First-principles data

Formula	Space group	Theory	E_f [eV per atom]	experimental value
orthorhombic Ba2Se3S	No. 42	r²SCAN+rVV10	-1.63	-
rhombohedral Sr2NI	No. 166	HSE06+D3	-1.31	-
face-centered cubic Pb	-	r²SCAN+rVV10	0.00	-
hexagonal GeP	No. 194	r²SCAN+rVV10	-0.01	GeP (C2/m): formation enthalpy = -21 kJ/mol (298.15 K)
TaVTe	P4/nmm	r²SCAN+rVV10	-0.16	-
orthorhombic RbHfF5	No. 62	r2SCAN meta-GGA	-3.85	-
CsCl-type RuGa	-	r2SCAN meta-GGA	-0.33	formation enthalpy = -0.367 eV per atom (give or take 0.024, by direct synthesis calorimetry)
monoclinic AgWO3(OH)·H2O	No. 4	r2SCAN meta-GGA	-1.41	-
orthorhombic RbNaTiO3	No. 63	r²SCAN+rVV10	-2.71	-
monoclinic KTaOCl4	No. 12	r2SCAN meta-GGA	-2.13	-
triclinic LiCa3NbN4	No. 2	r2SCAN meta-GGA	-1.22	-
monoclinic K2Ti2O5	No. 12	HSE06 hybrid DFT	-2.79	-
triclinic Hg2TaOF5	No. 2	r²SCAN+D4	-2.55	-
orthorhombic YRuGa	No. 62	r2SCAN meta-GGA	-0.61	-
CsSrBiCl6	P312	r²SCAN+rVV10	-2.03	-
rhombohedral CdGaI3	No. 148	r²SCAN+rVV10	-0.49	-